First-principles data

Task: estimate the PBEsol+D3 result for B1 ClCs (remark: without LO-TO splitting).
Answer: highest optical phonon frequency at Γ 102 cm^-1
Experimentally, ClCs (Pm-3m) has a highest zone-centre phonon of 101 cm⁻¹ (film, far-infrared transmission).

Task: estimate the PW91 result for a sheet of Ge2MoCrTe6 (+2% uniaxial strain in its plane, at right angles to a shortest lattice vector, other dimensions held).
Answer: magnetization M 0.6 Bohr magnetons per atom

Q: What does r²SCAN give for LaNbO4 (P-4m2) (remark: doubtful)?
A: The electron band mass is 0.73 mₑ.

Q: What does SevenNet-0 (machine-learned potential) give for ClO4SmY2 (P4/mmm, No. 123)?
A: The elastic stiffness coefficient c11 is 156.0 GPa, the elastic stiffness coefficient c12 is 60.56 GPa, the elastic stiffness coefficient c13 is 20.54 GPa, the elastic stiffness coefficient c33 is 93.97 GPa and the elastic stiffness coefficient c44 is -28.46 GPa.